DFT results

tetragonal Zr₂RhAu₃ [No. 99] was studied in r2SCAN, harmonic, where its r2SCAN frequency of the lowest optical mode at Γ (negative values denote imaginary frequencies) equals 66 cm^-1, its highest Γ-point phonon frequency without LO-TO splitting (r2SCAN) equals 207 cm^-1, its ω_min at cell-doubling q-points (r2SCAN, negative if imaginary) equals 18 cm^-1, its max. imag. phonon freq. (r2SCAN, listed as negative, 0 if none) equals 0 cm^-1, its r²SCAN maximum phonon frequency ω_max equals 226 cm^-1 and its ⟨ω_ph⟩ (r2SCAN) equals 118 cm^-1.

Within r2SCAN, harmonic, NbFeB3 [Cmcm] is found to have a r2SCAN frequency of the lowest optical mode at Γ (negative values denote imaginary frequencies) of 167 cm^-1, a highest Γ-point phonon frequency without LO-TO splitting (r2SCAN) of 842 cm^-1, an ω_min at cell-doubling q-points (r2SCAN, negative if imaginary) of 85 cm^-1, a max. imag. phonon freq. (r2SCAN, listed as negative, 0 if none) of 0 cm^-1, a r²SCAN maximum phonon frequency ω_max of 846 cm^-1 and a ⟨ω_ph⟩ (r2SCAN) of 455 cm^-1.

Within r2SCAN, harmonic, hexagonal GdNi₄B [No. 191] is found to have a r2SCAN frequency of the lowest optical mode at Γ (negative values denote imaginary frequencies) of 84 cm^-1, a highest Γ-point phonon frequency without LO-TO splitting (r2SCAN) of 623 cm^-1, an ω_min at cell-doubling q-points (r2SCAN, negative if imaginary) of 58 cm^-1, a max. imag. phonon freq. (r2SCAN, listed as negative, 0 if none) of 0 cm^-1, a r²SCAN maximum phonon frequency ω_max of 625 cm^-1 and a ⟨ω_ph⟩ (r2SCAN) of 236 cm^-1.

orthorhombic LaMn₄Si₂ [No. 65] was studied in r2SCAN, harmonic, where its r2SCAN frequency of the lowest optical mode at Γ (negative values denote imaginary frequencies) equals 118 cm^-1, its highest Γ-point phonon frequency without LO-TO splitting (r2SCAN) equals 319 cm^-1, its ω_min at cell-doubling q-points (r2SCAN, negative if imaginary) equals 81 cm^-1, its max. imag. phonon freq. (r2SCAN, listed as negative, 0 if none) equals 0 cm^-1, its r²SCAN maximum phonon frequency ω_max equals 333 cm^-1 and its ⟨ω_ph⟩ (r2SCAN) equals 187 cm^-1.

hexagonal sodium chloride [No. 194] was studied in r2SCAN, harmonic, where its r2SCAN frequency of the lowest optical mode at Γ (negative values denote imaginary frequencies) equals 87 cm^-1, its highest Γ-point phonon frequency without LO-TO splitting (r2SCAN) equals 200 cm^-1, its ω_min at cell-doubling q-points (r2SCAN, negative if imaginary) equals 21 cm^-1, its max. imag. phonon freq. (r2SCAN, listed as negative, 0 if none) equals 0 cm^-1, its r²SCAN maximum phonon frequency ω_max equals 260 cm^-1 and its ⟨ω_ph⟩ (r2SCAN) equals 147 cm^-1. Experiment gives NaCl (Fm-3m) a highest zone-centre phonon of 164 cm⁻¹ (film, far-infrared transmission).

Co4GaGe3 [R3] was studied in r2SCAN, harmonic, where its r2SCAN frequency of the lowest optical mode at Γ (negative values denote imaginary frequencies) equals 134 cm^-1, its highest Γ-point phonon frequency without LO-TO splitting (r2SCAN) equals 299 cm^-1, its ω_min at cell-doubling q-points (r2SCAN, negative if imaginary) equals 102 cm^-1, its max. imag. phonon freq. (r2SCAN, listed as negative, 0 if none) equals 0 cm^-1, its r²SCAN maximum phonon frequency ω_max equals 310 cm^-1 and its ⟨ω_ph⟩ (r2SCAN) equals 198 cm^-1.

calcite-type magnesium carbonate was studied in r2SCAN, harmonic, where its r2SCAN frequency of the lowest optical mode at Γ (negative values denote imaginary frequencies) equals 218 cm^-1, its highest Γ-point phonon frequency without LO-TO splitting (r2SCAN) equals 1459 cm^-1, its ω_min at cell-doubling q-points (r2SCAN, negative if imaginary) equals 141 cm^-1, its max. imag. phonon freq. (r2SCAN, listed as negative, 0 if none) equals 0 cm^-1, its r²SCAN maximum phonon frequency ω_max equals 1606 cm^-1 and its ⟨ω_ph⟩ (r2SCAN) equals 600 cm^-1. Experimentally, it has a highest zone-centre phonon of 1446 cm⁻¹ (single crystal, Raman).

Within r2SCAN, harmonic, monoclinic Ca₂Ti₃O₈ [No. 12] is found to have a r2SCAN frequency of the lowest optical mode at Γ (negative values denote imaginary frequencies) of 82 cm^-1, a highest Γ-point phonon frequency without LO-TO splitting (r2SCAN) of 698 cm^-1, an ω_min at cell-doubling q-points (r2SCAN, negative if imaginary) of 66 cm^-1, a max. imag. phonon freq. (r2SCAN, listed as negative, 0 if none) of 0 cm^-1, a r²SCAN maximum phonon frequency ω_max of 756 cm^-1 and a ⟨ω_ph⟩ (r2SCAN) of 371 cm^-1.

rhombohedral BiSc(BO₃)₂ [No. 148] was studied in r2SCAN, harmonic, where its r2SCAN frequency of the lowest optical mode at Γ (negative values denote imaginary frequencies) equals 116 cm^-1, its highest Γ-point phonon frequency without LO-TO splitting (r2SCAN) equals 1241 cm^-1, its ω_min at cell-doubling q-points (r2SCAN, negative if imaginary) equals 33 cm^-1, its max. imag. phonon freq. (r2SCAN, listed as negative, 0 if none) equals 0 cm^-1, its r²SCAN maximum phonon frequency ω_max equals 1354 cm^-1 and its ⟨ω_ph⟩ (r2SCAN) equals 497 cm^-1.

Within r2SCAN, harmonic, cubic Cs₂KAsF₆ [No. 225] is found to have a r2SCAN frequency of the lowest optical mode at Γ (negative values denote imaginary frequencies) of -32 cm^-1, a highest Γ-point phonon frequency without LO-TO splitting (r2SCAN) of 475 cm^-1, an ω_min at cell-doubling q-points (r2SCAN, negative if imaginary) of -97 cm^-1, a max. imag. phonon freq. (r2SCAN, listed as negative, 0 if none) of -97 cm^-1 and a r²SCAN maximum phonon frequency ω_max of 475 cm^-1.

Within r2SCAN, harmonic, hexagonal lithium barium phosphate [No. 173] is found to have a r2SCAN frequency of the lowest optical mode at Γ (negative values denote imaginary frequencies) of 75 cm^-1, a highest Γ-point phonon frequency without LO-TO splitting (r2SCAN) of 1084 cm^-1, an ω_min at cell-doubling q-points (r2SCAN, negative if imaginary) of 38 cm^-1, a max. imag. phonon freq. (r2SCAN, listed as negative, 0 if none) of 0 cm^-1, a r²SCAN maximum phonon frequency ω_max of 1111 cm^-1 and a ⟨ω_ph⟩ (r2SCAN) of 442 cm^-1.

Within r2SCAN+rVV10, harmonic, BiInTe [Pnma] is found to have a r2SCAN frequency of the lowest optical mode at Γ (negative values denote imaginary frequencies) of 25 cm^-1, a highest Γ-point phonon frequency without LO-TO splitting (r2SCAN) of 178 cm^-1, an ω_min at cell-doubling q-points (r2SCAN, negative if imaginary) of 15 cm^-1, a max. imag. phonon freq. (r2SCAN, listed as negative, 0 if none) of 0 cm^-1, a r²SCAN maximum phonon frequency ω_max of 178 cm^-1 and a ⟨ω_ph⟩ (r2SCAN) of 94 cm^-1.